{"compound": "Ge3Ta5Ti", "space_group": "No. 146", "system": "-0.8% biaxial strain in the (0001) plane", "method": "DFT (LDA)", "density of states within about 0.2 eV of the Fermi level [states/eV per atom]": 0.472}
{"compound": "Mn3Nb2Rh", "space_group": "No. 194", "method": "HISS", "remark": "doubtful: it relaxed to a cell whose proportions differ from the given one's by over 8%", "computed band gap [eV]": 0.00}
{"compound": "Rh4W", "space_group": "No. 87", "method": "DFT-PBEsol", "formation energy [eV/atom]": -0.16}
{"compound": "AlCu2GaO4", "space_group": "No. 164", "system": "+1.6% biaxial strain in the (0001) plane", "method": "optB88-vdW", "volume [Å³/atom]": 11.0}
{"compound": "C12H12N2Te2", "space_group": "No. 2", "system": "at 6 GPa", "method": "r2SCAN+D3(BJ)", "hole mass (harmonic mean over directions) [m_e]": 0.775}
{"compound": "SrMg5P4", "space_group": "P-3m1", "system": "+0.75% shear strain between [11-20] and [0001]", "method": "DFT-PBEsol", "computed smallest direct gap [eV]": 1.822}
{"compound": "Cu2Pt3", "space_group": "No. 166", "method": "DFT-PBEsol", "lowest optical phonon at the zone centre (negative if imaginary) [cm⁻¹]": 42.73}
{"compound": "N8Si3Sn3", "space_group": "No. 6", "method": "DFT-HSE06", "computed band gap [eV]": 2.88}
{"compound": "KLaO6Sn2", "space_group": "No. 121", "system": "-1% biaxial strain in the (001) plane", "method": "MACE-MPA-0 (machine-learned potential)", "energy relative to the unstrained cell [meV/atom]": 2.115, "mean in-plane stress, positive in tension [GPa]": -2.532}
{"compound": "As2Ba2O7", "space_group": "No. 12", "method": "DFT-r2SCAN", "volume [Å³/atom]": 18.4}
{"compound": "VPt4S3Se7", "space_group": "P3m1", "method": "r2SCAN+D3(BJ)", "computed band gap [eV]": 0.00}
{"compound": "tetragonal O4TiZn2", "system": "+1.5% biaxial strain in the (001) plane, other dimensions held", "method": "DFT-PBEsol", "energy relative to the unstrained cell [meV/atom]": 5.135, "mean in-plane stress, positive in tension [GPa]": 5.336}
{"compound": "Al4N3P", "space_group": "Cm", "method": "DFT-PBEsol", "bulk modulus [GPa]": 151}
{"compound": "Mo5Ti3", "space_group": "No. 123", "system": "-1.2% biaxial strain in the (110) plane", "method": "DFT-PBEsol", "density of states within about 0.2 eV of the Fermi level [states/eV per atom]": 1.010, "energy relative to the unstrained cell [meV/atom]": 3.754, "mean in-plane stress, positive in tension [GPa]": -3.271}
{"compound": "Hf3Ta2TiN6", "space_group": "P3m1", "method": "DFT-PBEsol", "density of states within about 0.4 eV of the Fermi level [states/eV per atom]": 0.274}
{"compound": "Fe3GaAl2", "space_group": "P4/mmm", "method": "DFT (LDA)", "formation energy [eV/atom]": -0.36}
{"compound": "C6H12P2O8", "space_group": "No. 2", "method": "DFT-r2SCAN", "remark": "doubtful: it includes the strain energy of another functional's geometry", "formation energy [eV/atom]": -0.65}
{"compound": "B2CoFe", "space_group": "No. 11", "system": "P21/m order with 60% unlike pairs", "method": "PET-OMat-S (machine-learned potential)", "energy relative to the Amm2 order [meV/atom]": 3.947}
{"compound": "Al5As5InSb", "space_group": "No. 156", "system": "at 4 GPa", "method": "DFT-HSE06", "lattice constant a [Å]": 4.038, "lattice constant c [Å]": 19.97, "density [g/cm³]": 4.393, "mean distance to the nearest neighbour [Å]": 2.445, "shortest distance from Al to its first shell of neighbours [Å]": 2.414, "longest distance from Al to its first shell of neighbours [Å]": 2.548}
{"compound": "CoFeTiV", "space_group": "No. 216", "system": "-0.8% biaxial strain in the (001) plane", "method": "DFT-r2SCAN", "density [g/cm³]": 7.097, "mean distance to the nearest neighbour [Å]": 2.532, "shortest distance from V to its first shell of neighbours [Å]": 2.532, "longest distance from V to its first shell of neighbours [Å]": 2.532, "strain normal to the (001) plane [%]": 0.533}
{"compound": "Al2GaIn2P5", "space_group": "No. 119", "method": "DFT-HSE06", "remark": "doubtful", "electron effective mass [m_e]": 0.34}
{"compound": "B4SbAs3", "space_group": "P-43m", "method": "DFT-PBEsol", "Poisson's ratio (Hill average)": 0.162, "Vickers hardness (empirical estimate) [GPa]": 17.03, "longitudinal speed of sound in a polycrystal [km/s]": 7.120, "transverse speed of sound in a polycrystal [km/s]": 4.523, "elastic Debye temperature [K]": 604.8}
{"compound": "AlCuScSe2Te2", "space_group": "No. 5", "method": "DFT-PBEsol", "volume [Å³/atom]": 25.9}
{"compound": "Mg3BN3", "space_group": "P4/mmm", "system": "+1% biaxial strain in the (001) plane", "method": "mBJ", "computed smallest direct gap [eV]": 1.381}
{"compound": "GeS4Si", "space_group": "No. 82", "system": "-3% biaxial strain in the (100) plane", "method": "DFT-PBEsol", "remark": "doubtful", "hole mass (harmonic mean over directions) [m_e]": 0.957}
{"compound": "Al2InNi4Y", "space_group": "No. 166", "method": "optB88-vdW", "computed band gap [eV]": 0.00}
{"compound": "C12H6Se6", "space_group": "C2/c", "system": "at 4 GPa", "method": "BEEF-vdW", "volume [Å³/atom]": 13.1, "experimental value": "C12H6Se6 (C2/c) at ambient pressure: volume 16.01 Å³/atom (295 K, diffraction)"}
{"compound": "hexagonal Gd2O2S", "system": "+2.25% biaxial strain in the (11-20) plane", "method": "DFT-r2SCAN", "largest spin moment on one atom [μB]": 6.754, "experimental value": "unstrained Gd2O2S (P-3m1): ordered moment 6.78 μB (powder, for Gd, 1.8 K, magnetisation plateau above 12 T)"}
{"compound": "C4Nb3Ti", "space_group": "No. 25", "system": "on the lattice of TiNb3B4", "method": "DFT-HSE06", "computed band gap [eV]": 0.00}
{"compound": "FeMn7", "space_group": "No. 225", "method": "DFT-r2SCAN", "density of states within about 0.2 eV of the Fermi level [states/eV per atom]": 1.318, "shear modulus (Hill average) [GPa]": 153.5, "Young's modulus (Hill average) [GPa]": 392.0, "elastic constant C11 [GPa]": 421.5, "elastic constant C12 [GPa]": 228.3, "elastic constant C44 [GPa]": 209.4}
{"compound": "CoFe5Ni2", "space_group": "No. 139", "system": "+2% biaxial strain in the (001) plane", "method": "DFT-PBEsol", "computed band gap [eV]": 0.00}
{"compound": "Hf2Pt3Si4", "space_group": "P-3m1", "method": "WC", "density of states within about 0.2 eV of the Fermi level [states/eV per atom]": 0.356}